DFT results

Within DFT-r2SCAN, cobalt beryllium silicide (Co$_2$Be$_7$Si$_2$) (space group P3m1) is found to have a magnetization M of 0.00 μB per atom.

Within DFT-r2SCAN, thallium copper manganese selenide (TlCuMnSe$_2$) (space group I$\bar{4}$m2) is found to have a site magnetic moment (max.) of 4.06 Bohr magnetons, a magnetic polarization J of 0.00 T and a ferromagnetic stabilization energy relative to the lowest competing magnetic order of -140 meV per magnetic atom.

Within DFT-r2SCAN, SrZrF6 (space group Fm-3m) is found to have a magnetization M of 0.00 μB per atom.

Within DFT-r2SCAN, intermetallic GdAu (space group Immm) is found to have an incompressibility of 86 GPa.

Within DFT-PBE, lutetium nickel boride (LuNiB$_4$) (space group Cmmm) is found to have an atomic volume of 9.3 Å^3/atom.

Within r²SCAN+U fit to orders, cesium iron oxide (CsFeO$_2$) (space group Cc) (transition: Curie) is found to have a Curie-Weiss temperature from energy mapping of -1449 K and a magnon band width W$_{mag}$ (fit to spin configurations) of 147 meV.

Within r²SCAN+rVV10, HgIn2O4 (space group Fd-3m) is found to have a D$_{calc}$ of 8.30 g/cc and a crystal binding energy relative to isolated atoms of 3.96 eV per atom.

When LaSb (Fm-3m) is measured, the volume is 33.93 Å³/atom (diffraction). Within DFT-r2SCAN, LaSb (space group P63/mmc) (no spin) is found to have an atomic volume of 35.3 Å^3/atom.

rubidium silver bismuth selenide (RbAgBi$_2$Se$_4$) (space group R$\bar{3}$m) (element: Ag) was studied in PET-MAD, harmonic (on a structure that the potential relaxed and DFT didn't), where its lowest Γ-point optical phonon frequency from a machine-learned potential (negative if imaginary) equals 30 1/cm, its ω$_{max}$(Γ) (MLIP, no LO-TO splitting) equals 168 1/cm, its MLIP-predicted frequency of the softest cell-doubling mode (negative for an unstable mode) equals 12 1/cm, its largest imaginary phonon frequency from a machine-learning potential (given as negative, 0 if none) equals 0 1/cm, its maximum phonon frequency (machine-learning potential) equals 169 1/cm and its average vibrational frequency calculated with a machine-learned force field equals 87 1/cm.

W2CoB2 (space group Immm) was studied in DFT-r2SCAN, where its magnetization M equals 0.00 μB per atom.

Na2LiAuS2 (space group Ibam) was studied in an optimally tuned hybrid with spin-orbit coupling, where its computed E$_g$ equals 4.23 eV.

lithium copper molybdenum oxide (Li$_3$CuMo$_2$O$_8$) (space group R$\bar{3}$m) was studied in DFT-r2SCAN, where its formation energy per atom equals -2.06 eV per atom.